With DFT (r2SCAN), we obtain for Zr3N2O3 [No. 36] ((001)-plane biaxial strain: -2.25%) an a-axis lattice constant of 3.878 Å, a b-axis length of 10.51 Å, a lattice constant c of 11.00 Å, a density of 5.184 g/cm³, a mean distance to the closest neighbouring atom of 2.048 Å and a minimum first-shell coordination distance d_min of N of 2.019 Å. Calculations on ordered MoS0.5SeTe0.5 [No. 6] (-1% [010] uniaxial strain) with r2SCAN+D3(BJ) yield an a-axis lattice constant of 5.759 Å, a b-axis length of 3.291 Å, a lattice constant c of 13.21 Å, a density of 6.758 g/cm³, a mean distance to the closest neighbouring atom of 2.517 Å and a minimum first-shell coordination distance d_min of S of 2.416 Å. Calculations on Ni4AuCuSn2 [No. 166] ((0001)-plane biaxial strain: +1.5%) with DFT-PBEsol yield an a-axis lattice constant of 4.300 Å, a lattice constant c of 20.68 Å, a density of 11.03 g/cm³, a mean distance to the closest neighbouring atom of 2.522 Å, a minimum first-shell coordination distance d_min of Cu of 2.494 Å and a largest Cu–ligand distance in the first coordination shell of 2.611 Å. Calculations on Sb2Te3 [No. 166] ((0001)-plane biaxial strain: -2%) with PBE+D3(BJ) yield an a-axis lattice constant of 4.189 Å, a lattice constant c of 30.46 Å, a density of 6.740 g/cm³, a mean distance to the closest neighbouring atom of 3.017 Å, a minimum first-shell coordination distance d_min of Sb of 2.988 Å and a largest Sb–ligand distance in the first coordination shell of 3.135 Å. Experiment gives unstrained Sb2Te3 (tellurantimony, R-3m) a density of 6.511 g/cm³ (calculated from cell, X-ray). Experiment gives unstrained Sb2Te3 (tellurantimony, tellurobismuthite type, R-3m) a = 4.25, c = 30.4 Å. With DFT-PBEsol, we obtain for Mo3P [I-42m] an a-axis lattice constant of 9.737 Å, a lattice constant c of 4.800 Å, a density of 9.306 g/cm³ and a mean distance to the closest neighbouring atom of 2.452 Å. Measurements on Mo3P (I-42m) find a = 9.794, c = 4.827 Å (α-V3S type) and a density of 9.07 g/cm³ (tetragonal). Calculations on GaAl6As5Sb2 [No. 160] with DFT-PBEsol yield an a-axis lattice constant of 4.114 Å, a lattice constant c of 70.61 Å, a density of 4.091 g/cm³, a mean distance to the closest neighbouring atom of 2.486 Å, a minimum first-shell coordination distance d_min of Al of 2.461 Å and a largest Al–ligand distance in the first coordination shell of 2.656 Å. Calculations on ordered GeS0.25Te0.75 [No. 6] ((010)-plane biaxial strain: +3%) with r2SCAN+rVV10 yield an a-axis lattice constant of 4.440 Å, a b-axis length of 4.024 Å, a lattice constant c of 12.26 Å, a density of 5.374 g/cm³, a mean distance to the closest neighbouring atom of 2.684 Å and a minimum first-shell coordination distance d_min of S of 2.463 Å. With rev-vdW-DF2, we obtain for W2Mo2SeTe7 [P3m1] (-3% biaxial strain in the (0001) plane) an a-axis lattice constant of 3.399 Å, a lattice constant c of 28.36 Å, a density of 8.963 g/cm³, a mean distance to the closest neighbouring atom of 2.687 Å, a minimum first-shell coordination distance d_min of Mo of 2.709 Å and a largest Mo–ligand distance in the first coordination shell of 2.711 Å. With DFT (r2SCAN), we obtain for ScSi2NbO8 [I-4m2] (-2.4% biaxial strain in the (110) plane) an a-axis lattice constant of 6.509 Å, a lattice constant c of 5.779 Å, a density of 4.374 g/cm³, a mean distance to the closest neighbouring atom of 1.688 Å, a minimum first-shell coordination distance d_min of Sc of 2.102 Å and a largest Sc–ligand distance in the first coordination shell of 2.255 Å. With DFT-PBEsol, we obtain for Ta2TiC3 [P-3m1] (-3% uniaxial strain along [0001]) an a-axis lattice constant of 3.139 Å, a lattice constant c of 7.368 Å, a density of 11.77 g/cm³, a mean distance to the closest neighbouring atom of 2.183 Å, a minimum first-shell coordination distance d_min of C of 2.170 Å and a largest C–ligand distance in the first coordination shell of 2.212 Å. With DFT-PBEsol, we obtain for FeB-type YNi an a-axis lattice constant of 7.042 Å, a b-axis length of 4.067 Å, a lattice constant c of 5.401 Å, a density of 6.338 g/cm³ and a mean distance to the closest neighbouring atom of 2.658 Å. Experimentally, it has a = 7.12 Å (single crystal, single-crystal rotation and Weissenberg X-ray photographs, on the paper's own axes). Calculations on TaVSe5 [I4mm] (at 2 GPa) with DFT-PBEsol yield an a-axis lattice constant of 6.558 Å, a lattice constant c of 11.28 Å, a density of 4.293 g/cm³, a mean distance to the closest neighbouring atom of 2.302 Å, a minimum first-shell coordination distance d_min of Ta of 2.331 Å and a largest Ta–ligand distance in the first coordination shell of 2.434 Å. With DFT-PBEsol, we obtain for Ca2TiSnO6 [Pmm2] (at 16 GPa) an a-axis lattice constant of 3.828 Å, a b-axis length of 7.623 Å, a lattice constant c of 3.899 Å, a density of 5.002 g/cm³, a mean distance to the closest neighbouring atom of 1.992 Å and a minimum first-shell coordination distance d_min of O of 1.810 Å. Calculations on hexagonal NiTe ((0001)-plane biaxial strain: -1%) with DFT-PBEsol yield an a-axis lattice constant of 3.932 Å, a lattice constant c of 5.231 Å, a density of 8.832 g/cm³, a mean distance to the closest neighbouring atom of 2.618 Å, a minimum first-shell coordination distance d_min of Te of 2.620 Å and a largest Te–ligand distance in the first coordination shell of 2.620 Å. As measured, unstrained NiTe (NiAs type, P63/mmc) has a = 3.983 Å (X-ray powder diffraction) and a density of 8.37 g/cm³ (X-ray density, X-ray powder diffraction). Calculations on Au9InSn2 [No. 3] with DFT-PBEsol yield an a-axis lattice constant of 5.655 Å, a b-axis length of 5.154 Å, a lattice constant c of 7.564 Å, a density of 16.07 g/cm³, a mean distance to the closest neighbouring atom of 2.855 Å and a lattice angle β of the conventional cell of 95.18 °. Calculations on ordered InP0.5As0.5 [No. 115] (+3% [001] uniaxial strain) with DFT-PBEsol yield an a-axis lattice constant of 4.190 Å, a lattice constant c of 6.160 Å, a density of 5.153 g/cm³, a mean distance to the closest neighbouring atom of 2.585 Å, a minimum first-shell coordination distance d_min of As of 2.630 Å and a largest As–ligand distance in the first coordination shell of 2.630 Å.